Calculated properties

| Formula | Symmetry | Case | Functional | Remark | Result | experiment |
|---|---|---|---|---|---|---|
| rock-salt CdS | Fm-3m | - | DFT-HSE06 | - | calculated smallest direct gap 2.742 eV | CdS (P63mc): band gap 2.45 eV (298 K) |
| C₁₀H₁₀AuN₂S₈ | P-1, no. 2 | - | HISS+SOC | - | calculated smallest direct gap 0.393 eV | - |
| TlInCdGeS4 | I222 | - | DFT-r2SCAN | - | calculated smallest direct gap 0.819 eV | - |
| Ag₂Cs₃KP₂ | Pm, no. 6 | - | DD-r²SCANH | - | calculated smallest direct gap 2.044 eV | - |
| P | R-3m | +2.4% uniaxial strain along [0001] | PBE0 | - | calculated smallest direct gap 4.867 eV | unstrained P (black phosphorus (orthorhombic), Cmce): band gap 0.33 eV (4.4 K, scanning tunneling spectroscopy) |
| ordered In₀.₆Ga₀.₄P | I-4m2, no. 119 | - | DFT-HSE06 | - | calculated smallest direct gap 1.686 eV | - |
| ordered Hf₀.₅Ti₀.₅O₂ | Pm, no. 6 | with the lattice vectors of HfZrO₄ | DFT-HSE06 | - | calculated smallest direct gap 4.056 eV | - |
| Ag₂CdGeSSe₃ | Cm, no. 8 | - | MS2 | - | calculated smallest direct gap 0.335 eV | - |
| CdSbS2Cl | C2/m | - | HSE12 | - | calculated smallest direct gap 2.619 eV; hole mass (harmonic mean over directions) 1.330 m_e; shear modulus (Hill average) 17.33 GPa; Young's modulus (Hill average) 42.78 GPa; Poisson's ratio (Hill average) 0.234; longitudinal speed of sound in a polycrystal 3.329 km/s | - |
| BaO₁₁Sb₂Ta₂ | Cm, no. 8 | with the lattice vectors of SrTa₂Sb₂O₁₁ | DFT-HSE06 | - | calculated smallest direct gap 3.850 eV | - |
| HfS₂Se₄Zr₂ | P3m1, no. 156 | under biaxial strain of -0.75% in the (0001) plane | r²SCAN+rVV10 | - | calculated smallest direct gap 1.212 eV | - |
| C₆H₄FNO₂ | P1, no. 1 | external pressure of 2 GPa | DFT (LDA) | - | calculated smallest direct gap 2.762 eV | - |
| AlAsSSe₃ | P1, no. 1 | uniaxially strained by -0.8% along [010] | QSGW | - | calculated smallest direct gap 3.072 eV | - |
| Cs₂CuI₆Ir | Fm-3m, no. 225 | - | DFT-HSE06 | - | calculated smallest direct gap 0.787 eV | - |
| Cd₅MgSe₆ | C222, no. 21 | - | DFT-HSE06 | - | calculated smallest direct gap 1.818 eV; hole mass (harmonic mean over directions) 0.313 m_e | - |
| Ba₃O₉Sc₄ | R3, no. 146 | with the lattice vectors of Sr₃Sc₄O₉ | DFT-HSE06 | - | calculated smallest direct gap 5.365 eV | - |
| Mg₂O₈SrTa₂ | R3m, no. 160 | - | DFT-HSE06 | - | calculated smallest direct gap 5.042 eV | - |
| CdPb₄S₂Se₃ | R3m, no. 160 | external pressure of 2 GPa | DFT-HSE06 | doubtful | calculated smallest direct gap 0.824 eV | - |
| zinc-blende beryllium selenide | - | -3% biaxial strain in (111), no Poisson relaxation | DD-PBE0 | - | calculated smallest direct gap 5.500 eV | unstrained BeSe (zincblende, F-43m): smallest direct gap 5.5 eV (direct gap at zone centre) |
| LaRbSe₂ | R-3m, no. 166 | - | WC | - | calculated smallest direct gap 2.517 eV | - |
| scandium oxyiodide | Pmmn, no. 59 | - | GW (G₀W₀@HSE06) | - | calculated smallest direct gap 4.970 eV | - |
| AlAs₃In₃N | P3m1, no. 156 | - | r²SCANh | - | calculated smallest direct gap 0.240 eV | - |
| F₂O₆P₂Zr | P-3m1, no. 164 | - | vdW-DF-C09 | - | calculated smallest direct gap 4.029 eV | - |
| Ag₂In₂SeTe₃ | Pc, no. 7 | - | r²SCAN0 | - | calculated smallest direct gap 1.996 eV | - |
| Cs₂KRbTe₆ | Cm, no. 8 | - | DFT-HSE06 | - | calculated smallest direct gap 1.445 eV | - |
| PAt3 | R-3 | - | HSE06+D3(BJ) | - | calculated smallest direct gap 2.232 eV; hole mass (harmonic mean over directions) 0.920 m_e | - |
| O₈Se₃Te | Pm, no. 6 | uniaxially strained by -1% along [010] | DFT (LDA) | - | calculated smallest direct gap 3.413 eV | - |
| Cd₂OSe | I-42d, no. 122 | external pressure of 4 GPa | N12 | doubtful: the gap is so narrow that the bands may be crossed or inverted | calculated smallest direct gap 0.078 eV | - |
| Al₃As₄Ga₄N₃ | Imm2, no. 44 | under biaxial strain of +3% in the (010) plane | r²SCAN0 | - | calculated smallest direct gap 1.027 eV | - |
| Pd2Se3 | Cmcm | - | B3PW91 | - | calculated smallest direct gap 1.374 eV; median energy of the optical transitions 3.820 eV | - |
| Cl₆CsInPb | P312, no. 149 | under biaxial strain of +1.5% in the (0001) plane | DSH | - | calculated smallest direct gap 6.702 eV | - |
| HgZn3S4 | P3m1 | -2% biaxial strain in the (0001) plane | evGW0@r²SCAN | - | calculated smallest direct gap 1.957 eV | - |